{"formula": "BiSCl", "sg": "Pnma", "xc": "optB86b-vdW", "formation energy per atom [eV/atom]": -0.78, "lab value": "formation enthalpy = -208 kJ/mol, or -0.717 eV per atom (give or take 0.023, at 298 K, from decomposition pressures)"}
{"formula": "AlGaLi", "sg": "Cmmm", "xc": "DFT-PBEsol", "formation energy per atom [eV/atom]": -0.19}